First-principles data

DFT (PBE) run on nickeline (NiAs) finished: electronic density of states near the Fermi level (within about 0.2 eV) = 0.593 states/eV per atom
DFT (PBEsol) run on CoCuAl (P3m1) (remark: doubtful) finished: net magnetic moment μ = 0.37 μ_B/atom
PET-OMat-S (machine-learned potential) run on orthorhombic Ru5Ni3 (Pmm2), biaxially strained by -3.6% in the (001) plane finished: E_strain = 54.17 meV per atom, mean in-plane stress (negative in compression) = -19.73 GPa
PET-OMat-S (machine-learned potential) run on GaAl3N4 (P-43m), +1.6% biaxial strain in the (001) plane, other dimensions held finished: E_strain = 7.120 meV per atom, mean in-plane stress (negative in compression) = 6.303 GPa
vdW-DF-cx run on rhombohedral Be3CdS2Te2 (R3m) finished: ΔHf = -0.52 eV atom⁻¹
EAM (force field) run on cubic Laves phase Au2Pb, biaxially strained by +0.8% in the (001) plane finished: atomic volume = 21.2 Å³ per atom [experiment: unstrained Au2Pb (Fd-3m): volume = 20.75 Å³/atom (diffraction)]
mBJ run on monoclinic HfSiN2O (Cm) finished: effective mass of electrons = 1.64 mₑ
SevenNet-l3i5 (machine-learned potential) run on cubic SbK3 (Fm-3m) (remark: without LO-TO splitting) finished: top zone-centre optical mode = 117 cm-1
DFT-LDA run on Cr3Te4, 2D form finished: vacuum work function = 5.13 eV
DFT (PBE) run on PtBi2 (P31m) finished: atomic volume = 27.2 Å³ per atom [experiment: PtBi2 (Pa-3): volume = 25.09 Å³/atom (diffraction)]
HSE06@PBE run on tetragonal PbAlS2F (P4/mmm), under +2.25% shear between [001] and [100] finished: calculated minimum direct band gap = 1.306 eV
DFT (PBE) run on GeSi3O8 (C2/m), on the lattice of SnSi3O8 finished: calculated band-gap energy = 2.44 eV
DFT (PBEsol) run on hexagonal ordered BiIn0.5Ga0.5O3 (P-6m2), external pressure of 4.5 GPa finished: lattice parameter a = 3.638 Å, c-axis lattice parameter = 12.16 Å, D_calc = 8.317 g cm⁻³, nearest-neighbor distance averaged over all atoms = 2.073 Å, shortest In–neighbor distance in the first coordination shell = 2.099 Å, maximum distance from In to its first-shell neighbors = 2.101 Å
PBE+D3(BJ) run on rhombohedral YAgSeTe (R3m) finished: D_calc = 6.563 g cm⁻³, nearest-neighbor distance averaged over all atoms = 2.892 Å, lattice parameter a = 4.241 Å, c-axis lattice parameter = 19.66 Å, average distance from the Y site to its 6 nearest neighbors = 2.961 Å
DFT (PBE) run on face-centered cubic Al (remark: doubtful) finished: average band velocity magnitude at EF = 14.55 10⁵ m/s
PBE+D3(BJ) run on orthorhombic Ba2In2O5, uniaxially strained by +1% along [001] finished: calculated minimum direct band gap = 0.999 eV [experiment: Ba2In2O5 (Ima2): optical gap = 2.94 eV (at an unstated temperature, by diffuse reflectance spectroscopy, on a polycrystal)]
DFT (PBE) run on monoclinic ordered In1.5Al0.5O3 (Cm) finished: atomic volume = 12.7 Å³ per atom
MACE-MPA-0 (machine-learned potential) run on orthorhombic KScPb2O6 (Amm2) finished: atomic volume = 15.8 Å³ per atom
PET-MAD-S 1.6 (machine-learned potential) run on chalcopyrite CuGaTe2 finished: atomic volume = 27.4 Å³ per atom
r2SCAN meta-GGA run on trigonal TaWS2Se2 (P3m1), +1% biaxial (0001) strain at constant perpendicular cell length finished: electronic density of states near the Fermi level (within about 0.4 eV) = 0.321 states/eV per atom
SevenNet-0 (machine-learned potential) run on rhombohedral ordered ScIn0.5Al0.5O3 (R3) (remark: without LO-TO splitting) finished: top zone-centre optical mode = 629 cm-1
DFT (PBEsol) run on hexagonal WSi (P-6m2) finished: atomic volume = 14.7 Å³ per atom
DFT (PBE) run on tetragonal Ho2NiGa12 (P4/nbm) finished: atomic volume = 18.4 Å³ per atom
DFT (PBEsol) run on trigonal NbSiC2 (P3m1), uniaxially strained by +0.75% along [1-100] finished: avg. transverse strain εT = -0.173 %
PBE+D3(BJ) run on rhombohedral InSe (R3m), external pressure of 1.5 GPa finished: calculated band-gap energy = 0.39 eV [experiment: InSe (γ, R3m) at ambient pressure: band gap = 1.25 eV (single crystal, 298 K, PL peak energy, exfoliated multilayer flake about 20 nm thick, photoluminescence)]
DFT (PBE) run on NaCl-type LuS finished: atomic volume = 19.6 Å³ per atom [experiment: volume = 19.12 Å³/atom (diffraction)]
DFT (PBEsol) run on cubic CsBr (Fm-3m), lattice fixed to that of CsCl (remark: doubtful) finished: harmonic mean of the directional hole effective masses = 1.289 mₑ
vdW-DF-cx run on GaVAs2I2 (Cm), on the lattice of AlVAs2I2 finished: electronic density of states near the Fermi level (within about 0.2 eV) = 0.472 states/eV per atom, spin polarization P close to the Fermi level = 29.71 %, largest local magnetic moment (spin contribution) = 0.708 Bohr magnetons
DFT (PBEsol) run on monoclinic RhCoPt2 (C2/m), +2% [001] uniaxial strain, lateral dimensions fixed finished: electronic density of states near the Fermi level (within about 0.2 eV) = 1.429 states/eV per atom, average band velocity magnitude at EF = 2.932 10⁵ m/s, spin polarization P close to the Fermi level = -16.97 %, largest local magnetic moment (spin contribution) = 2.014 Bohr magnetons, E_strain = 7.183 meV per atom, σ (uniaxial, tension positive) = 8.007 GPa
optB86b-vdW run on hexagonal TiAl (P-6m2) finished: atomic volume = 16.4 Å³ per atom
DFT-LDA run on monoclinic SiCl3 (C2/m), under +4.5% shear between [010] and [100] finished: E_strain = 1.308 meV per atom, shearing stress = 0.364 GPa
PBE+D3 run on orthorhombic ordered Sn1.5Ge0.5C (Imm2) finished: atomic volume = 20.2 Å³ per atom